DFT results

Ac2MgZrO6 (space group P21/c) by PBE0 -> Eg (PBE0) 6.90 eV
BaSiN2 (space group I-42d) by PBE0 -> Eg (PBE0) 3.98 eV [experiment: BaSiN2 (Cmce): optical gap = 4.1 eV (roughly, at an unstated temperature)]
Sr2BrCl3 (space group Pn-3m) by PBE0 -> Eg (PBE0) 6.94 eV